Calculated properties

Compound	Space group	System	Method	Remark	Highest-frequency Γ mode without LO–TO splitting [cm^-1]	lab value
BaAu2S2	I4/mmm, No. 139	-	PBEsol	without LO-TO splitting	237	-
TiNbC2	P4/mmm, No. 123	-	PBEsol	without LO-TO splitting	615	-
RhAl3	Pm-3m, No. 221	-	r2SCAN	without LO-TO splitting	379	-
B3As2Sb	I-4m2, No. 119	-	PET-OMAD-S (machine-learned potential)	without LO-TO splitting	684	-
chalcopyrite AgGaSe2	I-42d	-	PET-OMAD-S (machine-learned potential)	without LO-TO splitting	234	highest zone-centre phonon = 254.8 cm⁻¹ (Raman scattering)
LiRhO2	R-3m, No. 166	-	PBEsol	without LO-TO splitting	820	-
Zr2HfCN2	I4/mmm	-	PBEsol	without LO-TO splitting	570	-
Sc2GaN3	I4/mmm, No. 139	-	PET-OMAD-S (machine-learned potential)	without LO-TO splitting	666	-
NbRu2Al	Fm-3m, No. 225	-	PET-OMAD-S (machine-learned potential)	without LO-TO splitting	306	-
ScAg2	I4/mmm, No. 139	-	PET-OMAD-S (machine-learned potential)	without LO-TO splitting	223	-
NaCl-type RbI	-	-	LDA	without LO-TO splitting	86	RbI (Fm-3m): highest zone-centre phonon = 76 cm⁻¹ (film, far-infrared transmission)
2H-SnS2	-	+0.5% biaxial strain in the (0001) plane	LDA	without LO-TO splitting	333	unstrained SnS2 (P-3m1): highest zone-centre phonon = 339 cm⁻¹ (single crystal, room-temperature far-infrared reflectivity)
LiCdP	F-43m	on the lattice of LiZnP	WC	without LO-TO splitting	401	-
GaInBP3	P3m1, No. 156	-	PET-OMat-S (machine-learned potential)	without LO-TO splitting	711	-
rock-salt CaSe	-	-	LDA	without LO-TO splitting	192	highest zone-centre phonon = 168 cm⁻¹ (single crystal, infrared reflection)
TiTaNb2C4	P4/mmm	-	MACE-MPA-0 (machine-learned potential)	without LO-TO splitting	568	-
B2 YMg	Pm-3m	-	PBEsol	without LO-TO splitting	229	-
LiIrIn2	Fm-3m	-	PET-OMAD-S (machine-learned potential)	without LO-TO splitting	319	-
layered LiCoO2	-	at 15 GPa	PBEsol	without LO-TO splitting	630	LiCoO2 (rhombohedral layered, R-3m) at ambient pressure: highest zone-centre phonon = 595 cm⁻¹ (Raman spectroscopy)
BaScGeH	P-6m2, No. 187	-	LDA	without LO-TO splitting	755	-
rock-salt PbSe	-	-2.4% biaxial strain in the (001) plane	LDA	without LO-TO splitting	73	unstrained PbSe (Fm-3m): zone-centre TO phonon = 44 cm⁻¹ (300 K)
Al2PSb	P3m1, No. 156	-	PBEsol	without LO-TO splitting	411	-
chalcopyrite CdGeAs2	I-42d	-	PET-OMAD-S (machine-learned potential)	without LO-TO splitting	256	highest zone-centre phonon = 273.7 cm⁻¹ (room-temperature micro-Raman)
hcp Ru	P6_3/mmc, No. 194	-	LDA	without LO-TO splitting	273	-